Experiment gives unstrained AuIn2 (Fm-3m) a volume of 22.91 Å³/atom (diffraction). r²SCAN gives fluorite-type AuIn2 (uniaxial strain ∥ [111]: +0.75%) a mean atomic volume of 23.7 A^3/atom.
rev-vdW-DF2 predicts that WMn3Te8 (R-3m, No. 166) has a mean atomic volume of 25.9 A^3/atom.
r²SCAN predicts that FeCo3Au3 (Cm, No. 8) (uniaxial strain ∥ [100]: +1.5%) has a mean atomic volume of 14.2 A^3/atom.
SevenNet-l3i5 (machine-learned potential) predicts that PdSiTe (Pca21, No. 29) ((100) biaxial strain, ε = +3%) has a mean atomic volume of 20.7 A^3/atom.